Mo3Ag (space group Pm-3n) was studied in PET-OMat-S (machine-learned potential) (remark: without LO-TO splitting), where its highest phonon wavenumber at q = 0 (without LO–TO splitting) equals 226 cm⁻¹.
vacancy-ordered double perovskite SnCs$_{2}$Cl$_{6}$ (space group Fm-3m, No. 225) was studied in r²SCAN, where its a equals 10.48 Å, its density equals 3.444 g/cm³, its mean nearest-neighbour distance equals 2.734 Å, its shortest center-to-vertex distance in the Sn coordination polyhedron equals 2.455 Å and its maximum first-shell Sn–neighbour separation r$_{max}$ equals 2.455 Å. As measured, it has a = 10.372 Å (cubic vacancy-ordered perovskite, powder XRD).
Within PBEsol, BiV$_{3}$Sb (space group R-3m, No. 166) (-0.5% (0001) biaxial strain) is found to have an average DOS within approximately ±0.2 eV of the Fermi level of 1.044 states/eV per atom, an elastic strain energy of 0.569 meV atom⁻¹ and a direction-averaged in-plane stress σ$_{ip}$ (positive for tension) of -1.143 GPa.
raspite (WPbO$_{4}$) (under uniaxial strain of +1% in the [100] direction) was studied in PBE (remark: doubtful), where its effective mass of electrons equals 1.61 m_0.
GeSb$_{2}$S$_{2}$Te$_{2}$ (space group R-3m, No. 166) was studied in rev-vdW-DF2, where its volume per atom equals 25.8 Å³/atom.
Al$_{4}$Cu$_{2}$NiAg (space group Pmmm, No. 47) (+4.5% (001) biaxial strain) was studied in PBE, where its volume per atom equals 14.0 Å³/atom.
Within PBE+D3, GeSiO$_{4}$ (space group P2$_{1}$, No. 4) (-3.6% (100) biaxial strain) is found to have a hole eff. mass (directional harmonic avg.) of 2.442 m_0, an elastic strain energy of 7.135 meV atom⁻¹ and a direction-averaged in-plane stress σ$_{ip}$ (positive for tension) of -2.508 GPa.
cubic SrTiO3 (space group Pm-3m) (at 6 GPa) was studied in PBE0, where its calculated E$_{g}$ equals 4.15 eV. Experimentally, SrTiO3 (cubic perovskite, Pm-3m) at ambient pressure has a band gap of 3.2 eV.
Within PBEsol, MoTiGe$_{2}$Si$_{2}$ (space group C2, No. 5) (-1.2% (100) biaxial strain) is found to have a maximum first-shell Ti–neighbour separation r$_{max}$ of 3.239 Å and a strain perpendicular to the (100) plane of 0.679 %.
orthorhombic perovskite MgGeO$_{3}$ (under uniaxial strain of -3% in the [001] direction) was studied in rigid-ion Morse (force field), where its elastic strain energy equals 8.611 meV atom⁻¹ and its σ (uniaxial, tension positive) equals -9.822 GPa.
Within HSE06, altaite (PbTe) is found to have a calculated minimum direct band gap of 1.204 eV. In experiments on it, the smallest direct gap is 0.32 eV (rocksalt, 300 K, direct).
Within PBE+D4, CsCl-type AuCs (space group Pm-3m, No. 221) (under uniaxial strain of +1.2% in the [001] direction) is found to have an elastic strain energy of 0.321 meV atom⁻¹ and a σ (uniaxial, tension positive) of 0.207 GPa.
Ga5AlAs5Bi (space group P3m1) was studied in PBEsol, where its density equals 5.509 g/cm³, its mean nearest-neighbour distance equals 2.478 Å, its a equals 4.068 Å, its unit cell dimension c equals 20.17 Å and its average Bi-site bond length (4 nearest neighbors) equals 2.660 Å.
Sr$_{3}$Ba$_{3}$Na$_{2}$ (space group R3m, No. 160) was studied in SevenNet-0 (machine-learned potential), where its formation energy equals 0.01 eV atom⁻¹.
Co$_{2}$Sr (space group Fd-3m, No. 227) was studied in r²SCAN, where its average DOS within approximately ±0.2 eV of the Fermi level equals 1.005 states/eV per atom, its spin polarization near E$_{F}$ equals -75.60 % and its largest single-site spin moment (m$_{max}$) equals 1.735 μ_B.
Within GFN1-xTB (tight binding), 2H-WSSe (space group P6$_{3}$mc, No. 186) (-1% (0001) biaxial strain) (remark: doubtful: it relaxed to a cell whose proportions differ from the given one's by over 8%) is found to have an elastic strain energy of 2.469 meV atom⁻¹ and a direction-averaged in-plane stress σ$_{ip}$ (positive for tension) of -2.281 GPa.
Within PBE, Cd$_{2}$AgRh (space group Fm-3m, No. 225) (lattice parameters set to AuAgCd$_{2}$ values) is found to have a lowest zone-center optical phonon frequency (negative if imaginary) of 69.75 cm⁻¹.
TlScS$_{2}$ (space group P6$_{3}$/mmc, No. 194) (+2% biaxial strain parallel to (10-10), zero out-of-plane strain) was studied in HSE06, where its calculated E$_{g}$ equals 1.42 eV. When unstrained TlScS2 (P63/mmc) is measured, the band gap is 1.51 eV (optical).
Within PBE+D3(BJ), TiS2 (space group P-3m1) (-1.5% biaxial strain in the (0001) plane) is found to have an a of 3.307 Å, a unit cell dimension c of 5.545 Å, a density of 3.542 g/cm³, a mean nearest-neighbour distance of 2.397 Å, a shortest center-to-vertex distance in the S coordination polyhedron of 2.397 Å and a maximum first-shell S–neighbour separation r$_{max}$ of 2.397 Å. Experiment gives unstrained TiS2 (P-3m1) a density of 3.21 g/cm³ (polycrystal). Experiment gives unstrained TiS2 (hexagonal layered, P-3m1) a = 3.408, c = 5.699 Å (powder).
Within GW (G0W0@PBE), MgO (+2.4% biaxial strain parallel to (111), zero out-of-plane strain) is found to have a calculated E$_{g}$ of 6.22 eV. As measured, unstrained MgO (rock-salt, Fm-3m) has a band gap of 7.8 eV (approximate).
Within PBE, CrTiN2 (space group P4/mmm) is found to have an average DOS within approximately ±0.2 eV of the Fermi level of 0.340 states/eV per atom, an average v$_{F}$ of 5.419 10⁵ m/s, a spin polarization near E$_{F}$ of -11.98 % and a largest single-site spin moment (m$_{max}$) of 2.241 μ_B.
Co$_{3}$ZrB$_{2}$ (space group P6/mmm, No. 191) (under uniaxial strain of +2% in the [11-20] direction) was studied in r²SCAN, where its lowest zone-center optical phonon frequency (negative if imaginary) equals 154.0 cm⁻¹.
Within SevenNet-l3i5 (machine-learned potential), GaSc$_{3}$N$_{4}$ (space group P-6m2, No. 187) is found to have a formation energy of -1.40 eV atom⁻¹.
NbTaK$_{2}$O$_{6}$ (space group Fm-3m, No. 225) was studied in LAK, where its formation energy equals -2.96 eV atom⁻¹.